DFT results

[PBEsol] NbSrF6 (space group Fm-3m, no. 225): volume = 20.9 Å³ per atom
[r2SCAN] C4H12Cl2CoN20 (space group P4nc): volume = 10.0 Å³ per atom [experiment: volume = 10.23 Å³/atom (153 K, diffraction)]
[PET-OMat-S (machine-learned potential)] Ti3C2Si MAX phase, at 1.5 GPa: volume = 12.0 Å³ per atom [experiment: Ti3C2Si (P63/mmc) at ambient pressure: volume = 12.06 Å³/atom (diffraction)]
[PET-OMat-S (machine-learned potential)] AuFe2Sc3 (space group P4/mmm, no. 123): volume = 16.6 Å³ per atom
[r2SCAN] CdPb3SSe3 (space group Immm), Imm2 order with 42% unlike pairs: volume = 27.4 Å³ per atom
[r2SCAN+D3(BJ)] GaTlSTe (space group P3m1, no. 156), +2% biaxial strain in the (0001) plane: volume = 29.6 Å³ per atom
[r2SCAN] gamma-TiAl (space group P4/mmm), +1% uniaxial strain along [001]: volume = 16.1 Å³ per atom
[PBEsol+U+SOC] UH2O4 (space group Cmce, no. 64): volume = 10.5 Å³ per atom [experiment: UH2O4 (Pbca): volume = 12.59 Å³/atom (diffraction)]